Computed values

## trigonal Tl2Zr3B4 (P-3m1)
DFT (r2SCAN) results
formation energy per atom: -0.67 eV/atom

## BaMg6Al6Ti2O20 (R-3), neutral O vacancy
r2SCAN+U results
change in net magnetic moment per vacancy: 0.00 Bohr magnetons

## tetragonal chalcocite (copper(I) sulfide)
DFT (r2SCAN) results
hydrogenic donor binding energy: 19.7 meV
hydrogenic donor radius: 25.7 angstrom
static permittivity εs in the screened Coulomb potential of a point charge: 14.2

## tetragonal Nb4TaS4(1 1 0) (I4/m)
RPBE results
RPBE adsorption energy of H: 0.03 eV

## rhombohedral scandium(III) telluride (R-3m)
r2SCAN+rVV10 results
formation energy per atom: -1.38 eV/atom

## orthorhombic Ru2YB2 (Fddd)
DFT (r2SCAN) results
density: 7.28 g cm⁻³
energy relative to competing phases: -47 meV per atom
energy of cohesion: 6.43 eV/atom
N(EF): 0.26 per eV per atom

## hexagonal Be3PbO4 (P-62c)
DFT (r2SCAN) results
density: 5.98 g cm⁻³
energy relative to competing phases: 120 meV per atom
energy of cohesion: 5.62 eV/atom

## Ba2TiO4 (P21/c)
an estimate of Ce³⁺'s light (r2SCAN+U ΔSCF and a learned potential's force constants) results
estimated Stokes shift of the Ce³⁺ emission: 0.49 eV
estimated bandwidth of each component of the Ce³⁺ emission doublet at 300 K: 280 meV

## trigonal Cd2GeI4Cl2 (P-3m1)
r2SCAN+rVV10 results
density: 5.07 g cm⁻³
energy relative to competing phases: 32 meV per atom
energy of cohesion: 2.47 eV/atom

## orthorhombic TaTl3O4 (Imm2)
DFT (r2SCAN) results
remark: with spin-orbit coupling
energy relative to competing phases: 46 meV per atom

## PbHfO3 (Pnma)
hybrid DFT (HSE06) results
calculated band gap: 3.12 eV
observed: PbHfO3 (perovskite, Pbam): band gap = 3.4 eV (optical measurement)

## orthorhombic SrSi4O9 (Ima2)
hybrid DFT (HSE06) results
electron Fermi-surface complexity factor calculated with the HSE06 hybrid functional: 1
HSE06 electron effective mass along the lightest direction: 0.51 m0
maximum eigenvalue of the electron effective mass tensor at the HSE06 level: 0.52 m0
min[E_CB2(k) − E_CB1(k)] for k near the CBM (HSE06): 0.93 eV
assured Fermi surface complexity factor for electrons from HSE06: 1
assured electron DOS mass mde calculated with the HSE06 hybrid functional: 0.51 m0

## orthorhombic RuSm2Ge (Amm2)
DFT (r2SCAN) results
volume: 23.2 Å³/atom

## trigonal Zr26Ba3Na6N39 (P3), element: Na, temperature: 600, vacancies: 0
PET-MAD, by classical dynamics results
remark: an upper limit
log10 of the Na tracer diffusivity (or its upper bound) at 600 K in the defect-free crystal from universal MLIP molecular dynamics: -6.60 cm²/s

## hexagonal OsW3C2 (P-6m2)
DFT (r2SCAN) results
magnetic moment per atom: 0.00 μB per atom

## cubic Rh2MnHf (Fm-3m)
DFT (r2SCAN) results
density: 11.69 g cm⁻³
energy relative to competing phases: -38 meV per atom
energy of cohesion: 5.96 eV/atom
N(EF): 0.26 per eV per atom